First-principles data

We ran LDA on SnCaF$_{6}$ (space group Fm-3m) and found that its V/N is 17.7 Å³ per atom.
We ran LDA on MgBaO$_{2}$ (space group P4/mmm) and found that its V/N is 16.2 Å³ per atom.
Experiment gives BAs (F-43m) a volume of 13.63 Å³/atom (diffraction). We ran CHGNet 0.3.0 (machine-learned potential) on wurtzite boron arsenide (space group P6$_{3}$mc) and found that its V/N is 14.1 Å³ per atom.
Experimentally, unstrained FeLaGe3 (I4mm) has a volume of 19.01 Å³/atom (295 K, diffraction). When FeLaGe$_{3}$ (space group I4mm) (-1.5% biaxial strain in the (001) plane) is calculated with SevenNet-0 (machine-learned potential), the V/N is 18.9 Å³ per atom.
Experimentally, unstrained GeO2 (P42/mnm) has a volume of 9.26 Å³/atom (diffraction). We ran r2SCAN on α-PbO2-type germanium dioxide (space group Pbcn) (+1.5% biaxial strain in the (001) plane) and found that its V/N is 9.3 Å³ per atom.
Experimentally, SeO2 (P42/mbc) has a volume of 14.65 Å³/atom (173 K, diffraction). When gamma-selenium dioxide (space group Pmc2$_{1}$) is calculated with r²SCAN+D3(BJ), the V/N is 14.1 Å³ per atom.
When Cu2ZnSnSeTe3 (space group Cm) (+1% biaxial strain in the (001) plane) is calculated with PET-OMat-S (machine-learned potential), the V/N is 28.2 Å³ per atom.
We ran vdW-DF2 on ordered Mg$_{0.5}$Cd$_{0.5}$Se$_{0.5}$S$_{0.5}$ (space group I4$_{1}$md) and found that its V/N is 22.5 Å³ per atom.